DFT results

Task: estimate the r2SCAN+SOC result for tetragonal AgAuInPd (space group P4₂/mmc, tetragonal).
Answer: formation enthalpy -0.29 eV atom⁻¹

Task: estimate the r²SCAN result for orthorhombic Co₄NiPd₃ (space group C222, orthorhombic).
Answer: net magnetic moment μ 1.20 Bohr magnetons per atom

Q: What does GGA-PBEsol give for tetragonal AsCo₃Te₄ (space group I4̄2m, tetragonal) (remark: without LO-TO splitting)?
A: The highest phonon wavenumber at q = 0 (without LO–TO splitting) is 270 cm-1.

Q: What does MGGAC give for tetragonal AlCuIn₄Se₈ (space group P4̄2m, tetragonal)?
A: The effective mass of electrons is 0.20 m_e.

Task: estimate the PBEsol+D3(BJ) result for InBP2 (space group Pmc21).
Answer: average volume per atom 17.0 Å³/atom

Q: What does optB86b-vdW give for cubic AgCuIrTi (space group F4̄3m, cubic)?
A: The D(E) averaged from about 0.2 eV below to about 0.2 eV above EF is 0.669 states/eV per atom and the ⟨vF⟩ is 3.918 10⁵ m/s.

Q: What does HSE give for tetragonal AlNiSc₂ (space group P4/mmm, tetragonal)?
A: The calculated band gap Eg is 0.00 eV.

Task: estimate the HSE result for tetragonal LiRh₂Zr (space group P4/mmm, tetragonal).
Answer: D(E) averaged from about 0.2 eV below to about 0.2 eV above EF 0.354 states/eV per atom and ⟨vF⟩ 6.466 10⁵ m/s

Q: What does r²SCAN give for tetragonal AsBSi₂ (space group I4̄2d, tetragonal)?
A: The softest optical mode frequency at q = 0 (negative if unstable) is 158.9 cm-1.

Q: What does HSE give for orthorhombic MoRu₂ (space group Cmcm, orthorhombic)?
A: The average volume per atom is 13.9 Å³/atom.

Q: What does r²SCAN give for L12 Al₃Y (space group Pm3̄m, cubic)?
A: The e-ph coupling constant is 0.251 and the electronic mean free path at T = 300 K is 18.72 nm.

Q: What does optB88-vdW give for tetragonal GeLa₂MoO₈ (space group I4̄, tetragonal)?
A: The calculated band gap Eg is 2.52 eV.

Q: What does CHGNet 0.3.0 (machine-learned potential) give for rhombohedral BiO₆SbSr₂ (space group R3̄, rhombohedral) (under an applied pressure of 8 GPa)?
A: The average volume per atom is 14.3 Å³/atom.

Q: What does r2SCAN-L give for rhombohedral CdILiSe (space group R3m, rhombohedral)?
A: The harmonic mean of the directional hole effective masses is 0.399 m_e.

Task: estimate the GGA-PBEsol result for orthorhombic CoPtW (space group Imm2, orthorhombic) (remark: without LO-TO splitting).
Answer: highest phonon wavenumber at q = 0 (without LO–TO splitting) 233 cm-1

Q: What does GGA-PBEsol give for chalcopyrite CuGaSe₂ ((110) plane strained biaxially by +0.75%)?
A: The average volume per atom is 21.7 Å³/atom.
Measurements on unstrained CuGaSe2 (I-42d) find a volume of 21.76 Å³/atom (293 K, diffraction).

Task: estimate the rVV10 result for TlClBr2 (space group P1).
Answer: effective mass of electrons 0.31 m_e

Task: estimate the HSEsol result for tetragonal CGe₂Si₃ (space group I4̄m2, tetragonal).
Answer: softest optical mode frequency at q = 0 (negative if unstable) 94.47 cm-1

Q: What does WC give for trigonal CF₂N₂Sr₂ (space group P3̄m1, trigonal)?
A: The formation enthalpy is -2.20 eV atom⁻¹.

Task: estimate the r2SCAN+D3(BJ) result for monoclinic Ag₃In₂ScTe₆ (space group C2, monoclinic) (remark: doubtful).
Answer: direction-averaged optical dielectric constant 8.565 and long-wavelength refractive index n∞ averaged over polarisation directions 2.927

Q: What does SCAN+rVV10 give for monoclinic CaGe₄O₉ (space group C2, monoclinic) (remark: doubtful)?
A: The harmonic mean of the directional hole effective masses is 4.666 m_e.

Task: estimate the MEAM (force field) result for L12 FePd₃ (space group Pm3̄m, cubic) ((110) plane strained biaxially by +3%) (remark: without LO-TO splitting).
Answer: highest phonon wavenumber at q = 0 (without LO–TO splitting) 201 cm-1

Q: What does vdW-DF-cx give for triclinic Nb₂S₈SnTi (space group P1̄, triclinic) (remark: doubtful: it includes the strain energy of another functional's geometry)?
A: The formation enthalpy is -1.02 eV atom⁻¹.

Task: estimate the r2SCAN+D3(BJ) result for HfSe2Br2 (space group C2/m).
Answer: calculated direct band gap 1.410 eV